PBEsol predicts that orthorhombic InGa2N2Sb in Imm2 (remark: without LO-TO splitting) has a top optical phonon of 635 cm-1.
PBE0 gives trigonal C5Si in P3m1 (ε_biax = +1.5% in the (0001) plane, all other strains zero) a calculated smallest direct gap of 5.178 eV.
PBE predicts that tetragonal ordered Ba0.5Ca0.5TiO3 in P4mm (ε_biax = +3% in the (001) plane, all other strains zero) has an energy relative to the unstrained cell of 22.91 meV/atom and a mean in-plane stress, positive in tension of 8.786 GPa.
GFN1-xTB (tight binding) predicts that tetragonal CoNiSi4 in P4/mmm (ε_biax = +2% in the (001) plane, all other strains zero) has an energy relative to the unstrained cell of 9.389 meV/atom and a mean in-plane stress, positive in tension of 4.736 GPa.
PBE predicts that trigonal Cu2Co3 in P-3m1 has an energy of formation of 0.56 eV/atom.
WC predicts that trigonal CsCu3S2 in P-3m1 (-3% strain applied along the [1-100] axis) (remark: doubtful) has a mean electron mass of 0.47 m_e.
PBE gives an atomically thin sheet of Bi2Se2Te (+1% in-plane biaxial strain) (remark: without LO-TO splitting) a top optical phonon of 160 cm-1.
LDA predicts that NbTaC2 in R-3m (remark: doubtful: it includes the strain energy of another functional's geometry) has an energy of formation of -0.69 eV/atom.
vdW-DF-cx gives trigonal ordered In0.5Ga0.5Te in P3m1 (remark: doubtful: it includes the strain energy of another functional's geometry) an energy of formation of -0.30 eV/atom.
MACE-MPA-0+D3(BJ) (machine-learned potential) gives AlNO4 in P3121 a shear modulus (Hill average) of 45.22 GPa, a Young's modulus (Hill average) of 115.7 GPa, an elastic constant C11 of 126.5 GPa, an elastic constant C12 of 57.09 GPa, an elastic constant C13 of 55.36 GPa and an elastic constant C33 of 218.8 GPa.
optB88-vdW predicts that rhombohedral ordered ZnTe0.25Se0.75 in R3m has a mean electron mass of 0.08 m_e.
PBE+U gives orthorhombic Li2CoC2O6 in Fdd2 an energy of formation of -1.98 eV/atom.
PBEsol gives Ni6TlAlN2 in P4/mmm (+1.5% biaxial strain in the (001) plane) a volume of 11.0 Å³/atom.
MACE-MPA-0+D3(BJ) (machine-learned potential) gives hexagonal Y4As2O3 in P-6m2 an elastic constant C44 of 7.06 GPa and a Poisson's ratio (Hill average) of 0.405.
PBEsol predicts that SnGeO4 in I41md has a hole mass (harmonic mean over directions) of 1.354 m_e.
HSE06@PBE gives orthorhombic BaPbZr2O6 in Pmm2 (+1% isotropic strain within the (001) plane) a calculated band gap of 4.79 eV.
PBEsol predicts that tetragonal InGa2P3 in I-4m2 (+6.75% shear deformation between [100] and [001]) has a mean distance to the nearest neighbour of 2.372 Å, a shortest distance from Ga to its first shell of neighbours of 2.339 Å and a longest distance from Ga to its first shell of neighbours of 2.409 Å.
PBEsol predicts that benitoite (BaTiSi3O9) (-0.5% isotropic strain within the (10-10) plane) has a calculated smallest direct gap of 3.337 eV.
r2SCAN gives rock-salt VC in Fm-3m a volume of 9.0 Å³/atom. As measured, VC (Fm-3m) has a volume of 9.14 Å³/atom (diffraction).
PW91 gives tetragonal ordered LiCl0.8Br0.2 in I4/mmm a mean electron mass of 0.45 m_e.
PBE+U predicts that orthorhombic Na4AgCoO4 in Pmn21 has a largest spin moment on one atom of 2.930 μB.
HSE06 gives trigonal Pb2ZnS3 in P3m1 a calculated smallest direct gap of 2.299 eV.
PBE predicts that AlB2-type hafnium diboride has a volume of 10.0 Å³/atom. As measured, it has a volume of 9.90 Å³/atom (diffraction).
PBEsol predicts that PbTi2SnO6 in P4/mmm has a calculated band gap of 1.20 eV.